First-principles data

[PBE+U] Co1 Cs1 F3 (C2): mean atomic volume = 17 Å³/atom [experimental value: Co1 Cs1 F3 (R-3m): volume = 16.69 Å³/atom (diffraction)]